Calculated properties

When Ag3Au3O4 (R-3m) is calculated with hybrid DFT (HSE06), the incompressibility is 43 GPa.

We ran DFT-PBEsol on InGa3AlAs5 (Imm2, No. 44) (remark: without LO-TO splitting) and found that its highest-frequency Γ mode without LO–TO splitting is 368 cm^-1.

When Be4SO3 (Amm2, No. 38) (+1% biaxial strain in the (001) plane) is calculated with DFT (r2SCAN), the static relative permittivity is 9.2.

When Mg2ScZrAu2Cu2 (P-4m2, No. 115) is calculated with hybrid DFT (HSE06) (remark: doubtful: it includes the strain energy of another functional's geometry), the heat of formation is -0.45 eV/atom.

When GdIr (P63/mmc, No. 194) is calculated with DFT (r2SCAN), the theoretical Eg is 0.00 eV.

We ran DFT-PBEsol on Ba2Ag2Al (Immm) and found that its heat of formation is -0.24 eV/atom.

When Mg3Cu3In (R-3m, No. 166) is calculated with PET-OMat-S (machine-learned potential), the average volume per atom is 17.9 Å^3/atom.

We ran r²SCAN+D3(BJ) on Y2O2BrI (P4mm, No. 99) (+4.5% shear strain between [110] and [001]) and found that its lowest ω_opt(Γ) (< 0 if imaginary) is 62.80 cm^-1.

When KAgTe (P-6m2, No. 187) is calculated with DFT-PBEsol, the incompressibility is 28 GPa.

When IrNi (P4/mmm, No. 123) is calculated with N12, the average volume per atom is 12.3 Å^3/atom.

We ran hybrid DFT (HSE06) on Ba2PdPtH8 (C2/m, No. 12) and found that its theoretical direct band gap is 3.338 eV and its mh* (harmonic average over directions) is 0.592 m0.

We ran HSEsol+SOC on 1T-NiTe2 (P-3m1, No. 164) and found that its average volume per atom is 22.0 Å^3/atom. Measurements on NiTe2 (P-3m1) find a volume of 22.94 Å³/atom (diffraction).